DFT results

Task: estimate the mTASK result for calcium metaniobate [No. 60] (on the r2SCAN structure).
Answer: computed min. direct gap 5.02 eV

Q: What does HISS give for wakefieldite-(Nd) (neodymium vanadate) (on the r2SCAN structure) (remark: 4f levels left out)?
A: The computed min. direct gap is 5.23 eV.
In experiments on it, the optical gap is 3.72 eV (zircon, single crystal, 298 K, direct, from Urbach-edge fit, optical absorption).

Q: What does DFT (LDA) give for B6O [R-3m]?
A: The computed min. direct gap is 2.00 eV.

Q: What does QSGW give for calcium iodide [No. 164] (on the r2SCAN+rVV10 structure)?
A: The computed min. direct gap is 7.01 eV.

Task: estimate the mTASK result for tetragonal thallium indium ditelluride [No. 140] (on the r2SCAN+rVV10 structure).
Answer: computed min. direct gap 1.78 eV

Task: estimate the B3LYP result for CuInTe2 [I-42d].
Answer: computed min. direct gap 1.05 eV
Experimentally, it has a band gap of 0.95 eV (chalcopyrite, 298 K).

Task: estimate the B3LYP result for NdPO4 [P21/c] (remark: 4f levels left out).
Answer: computed min. direct gap 7.71 eV

Task: estimate the r2SCAN+D3 result for Tl$_{4}$PbTe$_{3}$ [No. 140].
Answer: computed min. direct gap 0.40 eV
When it is measured, the band gap is 0.19 eV (tetragonal, single crystal, ellipsometry / UV-vis diffuse reflectance).